Calculated properties

hybrid DFT (HSE06) gives monoclinic V2CaO6 [C2/m] a computed Eg of 4.59 eV. hybrid DFT (HSE06) predicts that CdGa4As4Se [R3m] has a computed Eg of 1.11 eV. r2SCANh predicts that ZnInAsTe [R3m] has a computed Eg of 1.08 eV. r2SCAN+rVV10 predicts that monoclinic SrCeP2O8 [C2/m] has a computed Eg of 1.60 eV. DD-r2SCANH predicts that NaNdW2O8 [I-4] (remark: 4f levels left out) has a computed Eg of 6.84 eV. r2SCAN+rVV10 predicts that tetragonal CuBCl4 [P-42c] has a computed Eg of 3.84 eV. hybrid DFT (HSE06) predicts that monoclinic Rb2GeS3 [C2/m] has a computed Eg of 3.39 eV. hybrid DFT (HSE06) gives monoclinic AlCdCuTe3 [Cm] a computed Eg of 1.46 eV. vdW-DF-cx gives CuRuO4 [Cmmm] a computed Eg of 0.00 eV. hybrid DFT (HSE06) gives stannite SnZnAg2S4 a computed Eg of 1.40 eV. hybrid DFT (HSE06) gives CuZnAuSiTe4 [I-4] a computed Eg of 0.76 eV. hybrid DFT (HSE06) predicts that Mg2CdZnO4 [I-42m] has a computed Eg of 2.99 eV. Measurements on SnS (α, herzenbergite) find a band gap of 1.1 eV (bulk). hybrid DFT (HSE06) predicts that β-SnS [Cmcm] has a computed Eg of 0.56 eV. hybrid DFT (HSE06) predicts that monoclinic Zn2CdO3 [Cc] has a computed Eg of 1.73 eV. DFT (r2SCAN) gives TbB2C2 [P4/mbm] (remark: 4f levels left out) a computed Eg of 0.00 eV. hybrid DFT (HSE06) predicts that orthorhombic Al2Sr2O5 [Pbca] has a computed Eg of 5.92 eV. DFT (r2SCAN) predicts that Ca2HfO4 [C2/m] has a computed Eg of 3.55 eV. HSE06+D3 gives monoclinic HgTeSe2 [P21] a computed Eg of 1.53 eV. DD-RSH-CAM with spin-orbit coupling gives orthorhombic AlCdSbTe [Pmm2] a computed Eg of 0.94 eV. DFT (r2SCAN) predicts that tetragonal CuAs3 [I-42d] has a computed Eg of 0.00 eV. hybrid DFT (HSE06) gives chalcopyrite CuBSe2 [I-42d] a computed Eg of 2.38 eV. DD-r2SCANH with spin-orbit coupling predicts that orthorhombic K2SiAs2 [Ibam] has a computed Eg of 2.21 eV. hybrid DFT (HSE06) gives CF4 phase II a computed Eg of 11.73 eV. hybrid DFT (HSE06) gives BeGaON [Pca21] a computed Eg of 4.80 eV. DFT (r2SCAN) gives cubic GaPd7 [Fm-3m] a computed Eg of 0.00 eV. DD-r2SCANH with spin-orbit coupling gives tetragonal BeZn3Te4 [I-42m] a computed Eg of 2.74 eV. hybrid DFT (HSE06) predicts that monoclinic Ag2SiF6 [C2/m] has a computed Eg of 4.58 eV. Measurements on ZnSe (F-43m) find a band gap of 2.58 eV (sphalerite, at Γ). evGW0 predicts that zinc-blende ZnSe [F-43m] has a computed Eg of 2.93 eV. DD-r2SCANH with spin-orbit coupling gives rhombohedral CdCa4Se5 [R3m] a computed Eg of 3.22 eV. r2SCAN+rVV10 predicts that Ge3TeSe2 [C2/m] has a computed Eg of 0.00 eV. As measured, Ga2ZnGeN4 (alloy, P63mc) has a band gap of 3.02 eV. DD-r2SCANH with spin-orbit coupling gives orthorhombic Ga2ZnGeN4 [Pmn21] a computed Eg of 3.69 eV. DFT (r2SCAN) predicts that SmPd2Pt3 [P6/mmm] (remark: 4f levels left out) has a computed Eg of 0.00 eV.